r2SCAN gives hexagonal InNi<sub>3</sub> an enthalpy of formation of -0.1 eV per atom. Experiment gives InNi3 (P63/mmc) a formation enthalpy of -47.1 kJ/mol (at 298 K). r2SCAN predicts that UCaO<sub>4</sub> (P4/mbm) (no spin) has an enthalpy of formation of -3.4 eV per atom. Experiment gives UCaO4 (R-3m) a formation enthalpy of -2002 kJ/mol. r2SCAN predicts that Mn3Os3SiAs2 (P-62m) has an enthalpy of formation of -0.3 eV per atom. r2SCAN gives Mn<sub>2</sub>Ba<sub>3</sub>O<sub>8</sub> (R-3m) an enthalpy of formation of -2.6 eV per atom. r2SCAN predicts that Mg3NiO4 (Pm-3m) has an enthalpy of formation of -2.5 eV per atom. r2SCAN+U predicts that Fe8Ge3O16 (P1) has an enthalpy of formation of -1.7 eV per atom. r2SCAN+U gives V<sub>3</sub>Mn<sub>2</sub>O<sub>8</sub> (C2/m) an enthalpy of formation of -2.3 eV per atom. HSE06 predicts that Ra2HfWO6 (I4/mmm) has an enthalpy of formation of -2.8 eV per atom. r2SCAN+rVV10 predicts that UCuBr<sub>4</sub> (C2/m) has an enthalpy of formation of -1.2 eV per atom. PBE predicts that PtMnSr<sub>2</sub>O<sub>6</sub> (Fm-3m) has an enthalpy of formation of -1.8 eV per atom. r2SCAN gives NaCa<sub>2</sub>CmTe<sub>4</sub> (I4/mmm) an enthalpy of formation of -1.7 eV per atom. r2SCAN predicts that Li<sub>2</sub>GeCl<sub>6</sub> (R-3) has an enthalpy of formation of -1.5 eV per atom. r2SCAN+rVV10 predicts that CrBr<sub>2</sub>F (Immm) has an enthalpy of formation of -1.7 eV per atom. r2SCAN gives Gd8Mg5Ni4 (P2/m) an enthalpy of formation of -0.2 eV per atom. r2SCAN+D4 gives C<sub>5</sub>H<sub>3</sub>NCl<sub>4</sub> (P1) an enthalpy of formation of -0.1 eV per atom. r2SCAN predicts that Fe<sub>2</sub>Mn<sub>3</sub>Se<sub>6</sub> (C2) has an enthalpy of formation of -0.6 eV per atom.